Computed values

Task: estimate the PBEsol result for monoclinic MoBa$_{3}$O$_{6}$ (C2/m, no. 12).
Answer: static k value 41

Q: What does PBEsol give for orthorhombic GaAl$_{4}$N$_{3}$O$_{3}$ (Pmm2, no. 25)?
A: The static k value is 7.

Task: estimate the r²SCAN result for rhombohedral AlIn$_{2}$Sc$_{2}$N$_{5}$ (R3m, no. 160).
Answer: static k value 37

Task: estimate the r²SCAN result for orthorhombic Ag$_{2}$RbKO$_{4}$ (Amm2, no. 38) (at a pressure of 2.5 GPa).
Answer: static k value 7

Q: What does PBEsol give for orthorhombic ZnBeTe$_{2}$ (Pmc2$_{1}$, no. 26)?
A: The static k value is 10.

Q: What does PBEsol give for rhombohedral Sn$_{2}$RbCsO$_{3}$ (R$\bar{3}$m, no. 166) (at a pressure of 1.5 GPa) (remark: doubtful)?
A: The static k value is 10.

Q: What does PBEsol give for monoclinic V$_{2}$CaO$_{6}$ (C2/m, no. 12)?
A: The static k value is 11.
As measured, V2CaO6 (C2/m) has a static permittivity of 10.2 (monoclinic, ceramic, microwave frequency, 95.5% dense).

Q: What does PBEsol give for cubic TlI (Fm$\bar{3}$m, no. 225)?
A: The static k value is 18.
In the lab, TlI (orthorhombic, Cmcm) shows a static permittivity of 20.7 (293 K, at 10 kHz).

Task: estimate the PBEsol result for triclinic V$_{2}$Ca$_{2}$O$_{7}$ (P$\bar{1}$, no. 2) (+1% isotropic strain within the (001) plane).
Answer: static k value 16

Task: estimate the r²SCAN result for orthorhombic K$_{3}$CsCl$_{4}$ (Cmmm, no. 65).
Answer: static k value 5

Task: estimate the PBEsol result for Na2TaBiO6 (R3) (at 8 GPa) (remark: doubtful: two programs disagree under PBEsol).
Answer: static k value 70

Task: estimate the PBEsol result for ordered AgAlS0.5Te0.5Se (C2) (-1% biaxial strain in the (001) plane) (remark: doubtful).
Answer: static k value 10

Task: estimate the r2SCAN+D4 result for rhombohedral In$_{3}$AlZn$_{2}$O$_{8}$ (R$\bar{3}$m, no. 166).
Answer: static k value 11

Task: estimate the PBEsol result for chalcopyrite AlAgS$_{2}$ (at a pressure of 0.5 GPa).
Answer: static k value 8

Task: estimate the PBEsol result for tetragonal Ga$_{4}$SiGeSe$_{2}$ (I$\bar{4}$, no. 82) (remark: doubtful).
Answer: static k value 17

Task: estimate the r²SCAN result for monoclinic BaSiP$_{2}$O$_{8}$ (C2/m, no. 12) (uniaxially strained by -2% along [010]).
Answer: static k value 8

Task: estimate the PBEsol result for cubic AlYF$_{6}$ (Fm$\bar{3}$m, no. 225) (+3% isotropic strain within the (001) plane).
Answer: static k value 6

Task: estimate the PBEsol result for hexagonal ScRbO$_{2}$ (P6$_{3}$/mmc, no. 194) (uniaxially strained by +2% along [1$\bar{1}$00]).
Answer: static k value 20

Task: estimate the r²SCAN result for tetragonal GaScLi$_{2}$S$_{4}$ (I$\bar{4}$, no. 82).
Answer: static k value 8

Q: What does PBEsol give for Ruddlesden-Popper SnBa$_{2}$O$_{4}$ (I4/mmm, no. 139) (uniaxially strained by -1% along [110])?
A: The static k value is 20.

Task: estimate the r2SCAN+D3(BJ) result for monoclinic KRbCs$_{2}$Cl$_{4}$ (P2/m, no. 10).
Answer: static k value 5

Q: What does PBEsol give for orthorhombic In$_{2}$SrO$_{4}$ (Pnma, no. 62) (uniaxially strained by +2.4% along [001])?
A: The static k value is 15.
When unstrained In2SrO4 (Pnma) is measured, the static permittivity is 11.2 (polycrystal, infrared reflectivity).

Task: estimate the PBEsol result for rhombohedral CdB$_{2}$PbO$_{6}$ (R$\bar{3}$, no. 148) (biaxially strained by +2.4% in the (10$\bar{1}$0) plane, cell otherwise fixed).
Answer: static k value 13

Q: What does PBEsol give for wurtzite BP (P6$_{3}$mc, no. 186) (-3.6% uniaxial deformation along [0001], cell otherwise fixed)?
A: The static k value is 9.
In experiments on unstrained BP (phase not stated), the static permittivity is 11 (zero frequency).

Q: What does PBEsol give for tetragonal AlInLi$_{2}$Se$_{4}$ (I$\bar{4}$, no. 82)?
A: The static k value is 8.

Task: estimate the PBEsol result for RbScSe2 (P-3m1).
Answer: static k value 16

Task: estimate the PBEsol result for rhombohedral ZnMgCsBO$_{3}$Br$_{2}$ (R3, no. 146).
Answer: static k value 5

Task: estimate the PBEsol result for monoclinic AlRbS$_{2}$ (C2/c, no. 15).
Answer: static k value 8

Task: estimate the PBEsol result for tetragonal Al$_{2}$SrTe$_{4}$ (I422, no. 97) (-2.25% isotropic strain within the (001) plane).
Answer: static k value 12

Task: estimate the r²SCAN result for trigonal GaAl$_{2}$Sc$_{3}$N$_{6}$ (P3m1, no. 156).
Answer: static k value 11

Task: estimate the PBEsol result for tetragonal In$_{3}$NaP$_{2}$Se$_{2}$ (P$\bar{4}$m2, no. 115) (remark: doubtful).
Answer: static k value 11

Q: What does AM05 give for SrSiO3 (Pm-3m)?
A: The static k value is 20.
Experiment gives SrSiO3 (C2/c) a static permittivity of 7 (approximate value).